Computed values

compound; space group; method; volume [Å3/atom]; experimental value
Bi2Te3-type In2Te3; -; rVV10; 32; In2Te3 (F-43m): volume 35.18 Å³/atom (diffraction)
FePdCu2; I-4m2, no. 119; MACE-MPA-0 (machine-learned potential); 13; -